Computed values

[the RPA on formation and cohesion (on r2SCAN's orbitals)] BaSnF6 (R-3): cohesive energy in the random-phase approximation = 4.47 eV atom⁻¹
[the RPA on formation and cohesion (on r2SCAN's orbitals)] Hf2N (P42/mnm): cohesive energy in the random-phase approximation = 7.04 eV atom⁻¹, formation energy in the random phase approximation = -1.22 eV atom⁻¹
[r²SCAN] Ti2Cu2Be15 (R-3m): elastic shear modulus = 132 GPa, Young's modulus = 299 GPa
[HSE06] orthorhombic ordered InAs0.25P0.75 (Amm2, No. 38): calculated band gap = 1.11 eV
[r2SCAN+rVV10] pinchite (Hg5O4Cl2): net magnetization = 0.00 μ_B/atom
[RPBE] olivine-type Mg2SiSe4, compare: mixture: V_RPBE = 24.95 A^3/atom, E_form (GGA-RPBE) = -0.867 eV atom⁻¹
[HSE06] rhombohedral Ag2 Hf1 O6 Te1 (R3, No. 146): calculated smallest direct gap = 2.40 eV
[PBEsol] NiAs-type scandium monotelluride: atomic volume = 24.5 A^3/atom
[HSE06] triclinic Cr8 O21 (P-1, No. 2): calculated smallest direct gap = 2.94 eV, mass per unit volume = 2.89 g cm⁻³, formation energy with respect to competing phases = 134 meV/atom
[r²SCAN] orthorhombic Co1 Dy6 Te2 (Amm2, No. 38), no spin: atomic volume = 26.1 A^3/atom
[r²SCAN] Sm3GaO6 (Cmc21): elastic shear modulus = 61 GPa, Young's modulus = 161 GPa
[r2SCAN+rVV10] cubic Se8 Sr6 Zr1 (Fm-3m, No. 225): elastic shear modulus = 27 GPa, Young's modulus = 68 GPa
[r²SCAN] tetragonal Fe1 Ga2 Mn1(111) (P4/mmm, No. 123): work function Φ = 4.61 eV
[r2SCAN+rVV10] double perovskite LiLa2RuO6: elastic shear modulus = 62 GPa, Young's modulus = 157 GPa
[r²SCAN] tetragonal Cu1 Fe1 (P4/mmm, No. 123): elastic shear modulus = 70 GPa, Young's modulus = 183 GPa
[r²SCAN] cubic Ba1 La2 O4(311) (Fd-3m, No. 227): ionization potential (IP) = 3.42 eV
[r2SCAN+rVV10] orthorhombic Sc2 Se2 Te1 (Immm, No. 71): mass per unit volume = 4.70 g cm⁻³, formation energy with respect to competing phases = 33 meV/atom, E_coh per atom = 5.03 eV atom⁻¹
[the RPA on the bulk modulus (on r2SCAN's orbitals)] NaCl-type lanthanum bismuthide: bulk modulus K calculated within the RPA = 56 GPa; vs measured: bulk modulus 52 GPa (rock salt (B1), powder, high-pressure synchrotron XRD)
[AFQMC on the volume (against r2SCAN)] trigonal Ga1 O3 Si1 (P-31m, No. 162): relative AFQMC correction to the equilibrium volume = 0.2 %
[r²SCAN] trigonal In2 O9 Sc4 (P-3c1, No. 165): bulk modulus = 185 GPa
[r2SCAN+rVV10] monoclinic bismuth dioxide (C2/c, No. 15): mass per unit volume = 9.54 g cm⁻³, formation energy with respect to competing phases = -13 meV/atom, E_coh per atom = 3.92 eV atom⁻¹
[r2SCAN+U] monoclinic Cu2 Ni1 O5 Si1 (C2/m, No. 12): formation energy from the elements = -1.65 eV atom⁻¹
[r2SCAN+U+rVV10] orthorhombic nickel tellurite (Pnma, No. 62): atomic volume = 11.6 A^3/atom
[r²SCAN] tetragonal ordered Hf0.5Ti0.5N (P4/mmm, No. 123): elastic shear modulus = 181.4 GPa, Young's modulus = 448 GPa